DFT (r2SCAN) predicts that Ta$_{5}$Mo$_{3}$ in Pmm2, no. 25 has a mean density of states in a window of roughly ±0.2 eV centred on E$_{F}$ of 0.815 states/eV per atom.
DFT (LDA) gives Cd$_{4}$SnTe$_{5}$ in Imm2, no. 44 (remark: doubtful: it includes the strain energy of another functional's geometry) a ΔH$_{f}$ of -0.23 eV/atom.
DFT-PBEsol gives AgZnVS$_{4}$ in I-4, no. 82 a calculated band gap of 0.23 eV.
hybrid DFT (HSE06) predicts that LiAg$_{2}$NbSeS$_{3}$ in Cm, no. 8 has an average bond length from Se to its 4 closest atoms of 2.600 Å and an average bond length from S to its 4 closest atoms of 2.478 Å.
DFT-PBEsol predicts that InGaAlBAs4 in I-4 (on the lattice of InGaAlBP4) has a lowest q = 0 optical phonon frequency ν$_{opt}$ (minus sign if imaginary) of 58.46 cm⁻¹.
WC gives Hf3MoCN3 in Pm-3m a calculated band gap of 0.00 eV.
hybrid DFT (HSE06) predicts that tetragonal ThCs2Br5I in I4mm, no. 107 (+0.8% [100] uniaxial strain) has a calculated min. direct gap of 4.853 eV, a strain energy of 0.077 meV per atom and a σ (uniaxial, tension positive) of 0.059 GPa.
DFT (r2SCAN) predicts that CuNi$_{5}$B$_{6}$ in Cm, no. 8 has a volume per atom of 8.8 Å³ per atom.
DFT (r2SCAN) gives Ag$_{2}$Cu$_{5}$ in I4/mmm, no. 139 a volume per atom of 13.1 Å³ per atom.
PET-OMAD-S (machine-learned potential) predicts that Nb$_{2}$Si$_{3}$C$_{5}$ in R3m, no. 160 (remark: without LO-TO splitting) has a top zone-centre optical mode of 823 cm⁻¹.
mBJ predicts that GaAl$_{2}$N$_{3}$ in I-4m2, no. 119 (at 6 GPa) has a calculated min. direct gap of 4.521 eV. In the lab, GaAl2N3 (alloy, P63mc) shows a band gap of 4.87 eV (film, optical transmittance and reflectance).
hybrid DFT (HSE06) predicts that Ba$_{2}$SrRuS$_{6}$ in R-3, no. 148 (remark: not the ground state; doubtful) has a ΔH$_{f}$ of -1.22 eV/atom.
r2SCAN+rVV10 gives Cd$_{3}$Zn$_{2}$S$_{4}$Te in R3m, no. 160 (remark: doubtful: it includes the strain energy of another functional's geometry) a ΔH$_{f}$ of -0.79 eV/atom.
DFT-PBEsol gives In$_{2}$GaN$_{3}$ in P3m1, no. 156 (remark: without LO-TO splitting) a top zone-centre optical mode of 655 cm⁻¹.
hybrid DFT (HSE06) predicts that SrBaSeTe in R3m, no. 160 has a calculated band gap of 2.47 eV.
DFT (LDA) gives B1 MgO (+1.2% biaxial strain in the (110) plane) a volume per atom of 9.2 Å³ per atom. Measurements on unstrained MgO (Fm-3m) find a volume of 9.34 Å³/atom (diffraction).
r2SCAN+D3(BJ) gives ZnHfO$_{3}$ in R-3, no. 148 an electron effective mass m* of 0.41 mₑ.
PET-OMAD-S (machine-learned potential) gives NaRbTe in F-43m, no. 216 a speed of sound (longitudinal, polycrystalline) of 2.408 km/s, a v$_{t}$ (polycrystal) of 0.878 km/s and an elastic-constant Debye temperature T$_{D}$ of 85.49 K.
vdW-DF3-opt2 predicts that SrTi$_{2}$Ir$_{3}$ in P4/mmm, no. 123 has a ΔH$_{f}$ of -0.66 eV/atom.
hybrid DFT (HSE06) predicts that TiGaSi in Cmcm, no. 63 (+1.2% biaxial strain in the (001) plane) has a volume per atom of 15.1 Å³ per atom.
hybrid DFT (HSE06) predicts that wurtzite CdTe (at 8 GPa) (remark: without LO-TO splitting) has a top zone-centre optical mode of 182 cm⁻¹. As measured, CdTe (F-43m) at ambient pressure has a highest zone-centre phonon of 141 cm⁻¹ (Raman scattering).
PET-MAD-S 1.6 (machine-learned potential) gives Cu4Zn2Sn2Se7S in P1 (at 4.5 GPa) a volume per atom of 21.4 Å³ per atom.
DFT (r2SCAN) predicts that KSeO$_{4}$ in P-1, no. 2 has a highest phonon frequency at q = 0 for the cell used in the calculation of 962.7 cm⁻¹.
rVV10 gives GaSBr in Pmn2$_{1}$, no. 31 a Voigt–Reuss–Hill shear modulus of 14.27 GPa, an E$_{VRH}$ of 35.56 GPa and an isotropic Poisson ratio (VRH) of 0.246.
RS-DDH predicts that LuAlTa2O8 in Cmmm (on the lattice of ScAlTa2O8) has a calculated min. direct gap of 4.413 eV.
DFT (r2SCAN) predicts that Ru$_{2}$GeSn in P4/mmm, no. 123 has an in-plane ρλ product of 17.97 10⁻¹⁶ Ω m² and an out-of-plane (c-axis) ρλ product of 20.84 10⁻¹⁶ Ω m².
DFT-PBEsol predicts that LaMn2AlGaSi in P4mm has a lowest q = 0 optical phonon frequency ν$_{opt}$ (minus sign if imaginary) of 75.54 cm⁻¹.
DFT (r2SCAN) predicts that PbTiO$_{3}$ in P2$_{1}$/m, no. 11 has an a of 6.201 Å, a b of 3.842 Å, a unit-cell edge length c of 6.678 Å, a calculated density of 6.590 g cm⁻³, a mean nearest-neighbour distance of 1.915 Å and an angle between the a and c axes of the conventional cell of 106.2 deg. Experimentally, PbTiO3 (P4mm) has a density of 7.96 g/cm³.
DFT (LDA) predicts that Ag2Al2S3O in Pc has an electron effective mass m* of 0.23 mₑ.
rev-vdW-DF2 gives Bi$_{4}$S$_{4}$Br$_{2}$ICl in Fmm2, no. 42 (remark: doubtful: the cell and its end members may not have kept one structure) an E$_{mix}$ (ref. Bi$_{2}$S$_{2}$BrI and Bi$_{2}$S$_{2}$BrCl, both Pmm2) of 7.172 meV per atom.
DFT-PBEsol gives HgZn$_{3}$S$_{2}$Se$_{2}$ in Cmm2, no. 35 a hole eff. mass (directional harmonic avg.) of 0.214 mₑ, a Voigt–Reuss–Hill shear modulus of 25.47 GPa, an E$_{VRH}$ of 67.82 GPa, an isotropic Poisson ratio (VRH) of 0.331, a speed of sound (longitudinal, polycrystalline) of 4.175 km/s and a v$_{t}$ (polycrystal) of 2.097 km/s.
DFT-PBEsol predicts that W$_{2}$RuNi in Pmm2, no. 25 has a ΔH$_{f}$ of 0.05 eV/atom.